Calculations on Mg₂TlAlCl₈ [Cmmm] (at 2 GPa) with PBE+D3 (remark: doubtful) yield a directionally averaged hole effective mass (harmonic mean) of 0.595 m0.
Calculations on MgO [Fm-3m] (-1.5% biaxial strain in the (111) plane) with GGA-PBE yield an atomic volume of 9.6 A^3/atom. In experiments on unstrained MgO (Fm-3m), the volume is 9.34 Å³/atom (diffraction).
With PBE+D4, we obtain for SrCu₂O₂ [I4₁/amd] (under biaxial strain of +1% in the (110) plane) an E_strain of 1.227 meV/atom and an average in-plane stress (σ_xx + σ_yy)/2 (tensile > 0) of 1.308 GPa.
With rev-vdW-DF2, we obtain for MoReSe₄ [P6̄m2] (at 6 GPa) an atomic volume of 18.4 A^3/atom.
Calculations on RuCo₃Si₈ [Cmmm] (under biaxial strain of -0.75% in the (001) plane) with GGA-PBEsol yield an average DOS within approximately ±0.4 eV of the Fermi level of 0.391 states/eV per atom and an average in-plane stress (σ_xx + σ_yy)/2 (tensile > 0) of -1.998 GPa.
With PET-OMat-S (machine-learned potential), we obtain for Hf₃Nb₂Ga₃ [P6₃/mcm] an E_f of -0.43 eV/atom.
With SCAN, we obtain for Ba₂TiSnO₆ [P4/mmm] (under biaxial strain of +1.6% in the (001) plane) an atomic volume of 13.7 A^3/atom.
With GGA-PBEsol, we obtain for Cu₅Zn [P3̄m1] a theoretical E_gap of 0.00 eV.
Calculations on α-V₂O₅ (at 1 GPa) with PBE+D3(BJ) yield an atomic volume of 12.6 A^3/atom. As measured, V2O5 (Pmmn) at ambient pressure has a volume of 12.80 Å³/atom (292 K, diffraction).
With PET-OMat-S (machine-learned potential), we obtain for 33R-SiC [R3m] (-3% uniaxial strain along [1-100]) an atomic volume of 10.3 A^3/atom. In experiments on unstrained SiC (P3m1), the volume is 10.34 Å³/atom (diffraction).
With GGA-PBE, we obtain for BeCdSi2P4 [I-4] (at 16 GPa) a length of lattice vector a of 5.139 angstrom, a cell parameter along the c axis of 10.06 angstrom, a density of 3.768 g/cm^3, an average nearest-neighbour interatomic distance of 2.152 angstrom, a min. P–1NN distance of 2.087 angstrom and a longest P bond length in the first coordination shell of 2.406 angstrom.
Calculations on CuPt-ordered Ga₀.₅Al₀.₅As [R3m] with r²SCAN0 yield a theoretical E_gap of 2.33 eV.
With GGA-PBEsol, we obtain for CdZnSiTe₄ [C2] an atomic volume of 31.3 A^3/atom.
Calculations on B₃N₂P [Imm2] with GGA-PBE yield an atomic volume of 7.8 A^3/atom.
With MACE-MPA-0+D3(BJ) (machine-learned potential), we obtain for hexagonal-diamond Ge [P6₃/mmc] (under biaxial strain of -2.4% in the (101̄0) plane) (remark: without LO-TO splitting) a maximum zone-center phonon frequency (no LO-TO splitting) of 302 cm⁻¹. When unstrained Ge (4-layer polytype, P63/mmc) is measured, the highest zone-centre phonon is 299 cm⁻¹ (powder, Raman).
Calculations on ZnSnO₂ [Pm] with BLYP yield an atomic volume of 16.3 A^3/atom.
Calculations on Rb2MnSnO3 [Pnma] with PBE+U yield a magnetic moment per atom of 0.00 μ_B/atom.
Calculations on W₃Ru₈Al [R3m] (at the lattice parameters of Nb₃Ru₈Al) with r²SCAN yield an average DOS within approximately ±0.4 eV of the Fermi level of 1.159 states/eV per atom.
Calculations on ZnMnTe₂ [Pmmm] with PET-OMat-S (machine-learned potential) yield an atomic volume of 24.2 A^3/atom.
With GGA-PBE, we obtain for a 2D form of YLuCl₆ (+0.75% equibiaxial in-plane strain) an E_strain of 0.038 meV/atom and an average in-plane stress σ_2D (+ tensile, − compressive) of 0.200 N/m.
Calculations on a 2D form of ordered Cd₀.₅Mg₀.₅Cl₂ (+0.8% equibiaxial in-plane strain) with HSE yield a theoretical E_gap of 5.59 eV.
With GGA-PBE, we obtain for ordered Ga₀.₅Al₀.₅P [Pmn2₁] a length of lattice vector a of 3.896 angstrom, a cell parameter along the b axis of 7.789 angstrom, a cell parameter along the c axis of 5.506 angstrom, a density of 3.154 g/cm^3 and an average nearest-neighbour interatomic distance of 2.383 angstrom.
Calculations on ordered W₀.₅Mo₀.₅N [P3̄m1] with GGA-PBEsol yield an atomic volume of 9.9 A^3/atom.
With PBE+D3(BJ), we obtain for stannite Cu₂CdSnSe₄ (remark: without LO-TO splitting) a maximum zone-center phonon frequency (no LO-TO splitting) of 220 cm⁻¹.